First-principles data

Measurements on TiS (R-3m) find a volume of 14.86 Å³/atom (diffraction). With r2SCAN+D3(BJ)-ATM, we obtain for hexagonal titanium sulfide (TiS) (P-6m2) a volume of 14.6 Å³/atom.
With rev-vdW-DF2, we obtain for rhombohedral sodium silver antimonide (Na3Ag3Sb2) (R-3m) (+2% strain along [0001], no Poisson relaxation) a calculated minimum vertical band gap of 0.576 eV.
In the lab, unstrained SiO2 (amorphous) shows an electronic permittivity of 2.13. In the lab, unstrained SiO2 (quartz, P3121) shows a refractive index of 1.555 (average index). With DFT (r2SCAN), we obtain for monoclinic SiO2 (P21/c) (-0.75% biaxial strain parallel to (100)) a lowest ω_opt(Γ) (< 0 if imaginary) of 20.58 cm-1, a mean electronic dielectric constant ε∞ of 2.205 and a n_avg (long-wavelength limit, mean over directions) of 1.485.
Calculations on hexagonal HfWS2Te2 (P-6m2) with hybrid DFT (HSE06) (remark: doubtful: it includes the strain energy of another functional's geometry) yield a formation enthalpy of -0.82 eV atom⁻¹.
With HISS, we obtain for orthorhombic Ti-Nb compound TiNb5 (Cmmm) (pressure: 7.5 GPa) a calculated Eg of 0.00 eV.
With DFT-PBEsol, we obtain for tetragonal K4SeTe (P4/mmm) (remark: doubtful) a hole effective mass (harmonic mean over directions) of 2.342 m0.
With DFT-PBEsol, we obtain for TiMnIr8 (P4/m) a DOS within ~0.4 eV of EF of 0.802 states/eV per atom, a DOS spin polarization near EF of 6.95 %, a shear modulus (VRH average) of 199.3 GPa, an isotropic Young's modulus in the Voigt–Reuss–Hill (VRH) scheme of 495.8 GPa, a highest zone-center phonon frequency of the computed cell of 263.5 cm-1 and a largest atomic spin magnetic moment of 2.629 Bohr magnetons.
With mBEEF, we obtain for LiIrS2 (P-3m1) a volume of 15.5 Å³/atom.
Calculations on LaAlGa2O6 (R-3) with DFT-PBEsol yield a volume of 12.4 Å³/atom.
Calculations on hexagonal Ti4AlAsN2 (P-6m2) with DFT (LDA) yield a DOS within ~0.2 eV of EF of 0.456 states/eV per atom.
Calculations on rhombohedral Ta-W-Mn compound Ta2W3Mn (R-3m) with DFT-PBEsol yield a total magnetic moment per atom of 0.19 μ_B/atom.
With DFT (LDA), we obtain for orthorhombic Ta2VIr3Rh3Zn3 (Imm2) a calculated Eg of 0.00 eV.
Calculations on Tl2HgSiSe4 (I-42m) (+3.6% shear strain between [110] and [001]) with SevenNet-0 (machine-learned potential) yield a lowest ω_opt(Γ) (< 0 if imaginary) of 10.54 cm-1.
Experimentally, unstrained Ba3Lu4O9 (R3) has a band gap of 5.64 eV (powder, diffuse reflectance). With hybrid DFT (HSE06), we obtain for rhombohedral barium lutetium oxide (Ba3Lu4O9) (R3) (biaxially strained by +2.4% in the (10-10) plane, cell otherwise fixed) a calculated Eg of 4.81 eV.
With PET-OMAD-S (machine-learned potential), we obtain for tetragonal MgPb2S2Se (I4/mmm) a bulk modulus B0 of 52 GPa.
With DFT-PBEsol, we obtain for tetragonal gallium aluminum arsenide (Ga4AlAs5) (I-4m2) a bulk modulus B0 of 70 GPa.
With DFT (r2SCAN), we obtain for orthorhombic lanthanum yttrium molybdenum nitride (LaYMo2N6) (Amm2) (-1.5% biaxial strain parallel to (010)) (remark: without LO-TO splitting) an ω_max(Γ) of 952 cm-1.
Calculations on In3AlSbAs3 (Pmm2) with DFT-PBEsol yield a formation enthalpy of -0.19 eV atom⁻¹.
Calculations on tetragonal silver tungsten sulfide (Ag2WS4) (I-42m) (+2% uniaxial strain parallel to [100]) with rVV10 yield a calculated Eg of 1.21 eV.
Calculations on monoclinic Ca-Cu-Sn compound CaCu2Sn2 (C2/m) with MACE-MPA-0 (machine-learned potential) yield a volume of 21.8 Å³/atom.
Calculations on tetragonal Mg-Ag-Zn compound MgAg2Zn (P4/mmm) with r2SCAN+SOC yield a formation enthalpy of -0.12 eV atom⁻¹.
Calculations on cubic Ti-Sn compound Ti3Sn (Pm-3m) with vdW-DF-cx (remark: without LO-TO splitting) yield an ω_max(Γ) of 246 cm-1.
Calculations on monoclinic Ir-Rh-Pt compound IrRhPt10 (C2/m) (+4.5% biaxial strain parallel to (001)) with hybrid DFT (HSE06) yield a calculated Eg of 0.00 eV.
Calculations on monoclinic RbKCaSnO4 (P2/m) (+3% biaxial strain parallel to (001)) with DFT (r2SCAN) yield an a-axis lattice constant of 6.049 angstrom, a cell parameter along the b axis of 3.445 angstrom, a cell parameter along the c axis of 6.450 angstrom, a ρ of 4.501 g/cc, an average nearest-neighbour interatomic distance of 2.324 angstrom and a d_min(Rb–first shell) of 2.871 angstrom.